Calculated properties

PBE+D3(BJ) predicts that MoSSe (P63mc) (+2.25% biaxial strain in the (0001) plane) has a perpendicular strain ε_⊥ along the (0001) normal of -0.810 %.
DFT (PBE) gives W3Ag (P2/m) a lowest optical phonon frequency at Γ (imaginary shown as negative) of 29.09 cm⁻¹.
DFT (PBE) predicts that OsBC (P-6m2) has a lowest optical phonon frequency at Γ (imaginary shown as negative) of -217.0 cm⁻¹.
SevenNet-0 (machine-learned potential) gives GaTaCGe (P3m1) (-2% (0001) biaxial strain) (remark: doubtful: it relaxed to a cell whose proportions differ from the given one's by over 8%) an average volume per atom of 16.7 Å³ per atom.
PET-OMat-S (machine-learned potential) gives CoNiSi4 (C2/m) (-1.2% uniaxial strain along [100]) a strain energy E_s of 0.938 meV/atom and a uniaxial stress σ (positive in tension) of -1.974 GPa.
DFT (PBEsol) predicts that CuCrHfSe4 (P2/m) (+1% uniaxial strain parallel to [001]) has a magnetization M of 0.42 Bohr magnetons per atom.
DFT (PBEsol) predicts that Nb7V (P2/m) (+1.6% uniaxial strain parallel to [010]) has an a of 2.799 angstrom, a b-axis lattice constant of 9.242 angstrom, a c of 5.342 angstrom, a density of 8.570 g/cm³, a mean distance to the closest neighbouring atom of 2.756 angstrom and a min. Nb–1NN distance of 2.743 angstrom.
r2SCAN meta-GGA predicts that Sn3SSe5 (P3m1) (remark: doubtful: it includes the strain energy of another functional's geometry) has a formation energy of -0.42 eV/atom.
PET-MAD-S 1.6 (machine-learned potential) gives MgCdF4 (Cmmm) (+0.5% (001) biaxial strain) an average volume per atom of 13.1 Å³ per atom.
DFT-LDA predicts that HfWTi2O8 (Cm) (+1.5% uniaxial strain parallel to [010]) has an average volume per atom of 12.4 Å³ per atom.
DFT (PBE) gives TiGeO4 (Cmmm) (fixed SnGeO4 cell) an isotropic shear modulus μ (Hill approximation) of 90.09 GPa, a Hill Young's modulus E_H of 217.9 GPa, an isotropic Poisson ratio (VRH) of 0.209, a polycrystalline P-wave velocity of 7.371 km s⁻¹ and an isotropic aggregate V_S of 4.469 km s⁻¹.
r2SCAN meta-GGA gives zinc blende tin carbide an average volume per atom of 16.0 Å³ per atom.
PET-MAD-S 1.6 (machine-learned potential) predicts that a 2D slab of TiSiTe (remark: without LO-TO splitting) has a maximum zone-center phonon frequency (no LO-TO splitting) of 361 cm⁻¹.
DFT (PBEsol) predicts that Mg2ZnO3 (P-3m1) (remark: without LO-TO splitting) has a maximum zone-center phonon frequency (no LO-TO splitting) of 615 cm⁻¹.
DFT (PBE) gives ZrWS2 (Pmm2) an a of 3.300 angstrom, a b-axis lattice constant of 3.381 angstrom, a c of 5.749 angstrom, a density of 8.782 g/cm³ and a mean distance to the closest neighbouring atom of 2.533 angstrom.
DFT (PBEsol) gives Cd5HgSe6 (Cm) (-2.4% uniaxial strain along [100]) an average volume per atom of 28.2 Å³ per atom.
r2SCAN meta-GGA predicts that rock salt boron phosphide has a DOS within ~0.2 eV of E_F of 0.344 states/eV per atom and a mean magnitude of the group velocity on the Fermi surface of 11.87 10⁵ m/s.
HSEsol gives Sn3As4 (P63/m) a calculated band gap E_g of 0.00 eV.
DFT (PBE) gives FeSi-type ruthenium monosilicide an average volume per atom of 13.4 Å³ per atom.
HSE06 hybrid DFT predicts that 1T-platinum diselenide (P-3m1) has a calculated band gap E_g of 0.00 eV. Measurements on PtSe2 (1T, P-3m1) find a band gap of 0.62 eV (film, bilayer, scanning tunneling spectroscopy).
DFT (PBEsol) predicts that CaZn2P2 (P-3m1) (+0.75% biaxial strain in the (11-20) plane) has an average volume per atom of 18.7 Å³ per atom. When unstrained CaZn2P2 (P-3m1) is measured, the volume is 19.31 Å³/atom (diffraction).
DFT (PBE) predicts that Re4Co3B4 (P4/mbm) has a formation energy of -0.24 eV/atom.
MACE-MPA-0 (machine-learned potential) gives MoC2 (I4/mmm) an average volume per atom of 9.2 Å³ per atom.
MACE-MPA-0 (machine-learned potential) predicts that corundum vanadium(III) oxide (R-3c) (-2.4% uniaxial strain parallel to [0001]) (remark: doubtful: it relaxed to a cell whose proportions differ from the given one's by over 8%) has an average volume per atom of 10.6 Å³ per atom. Experimentally, unstrained V2O3 (R-3c) has a volume of 9.86 Å³/atom (diffraction).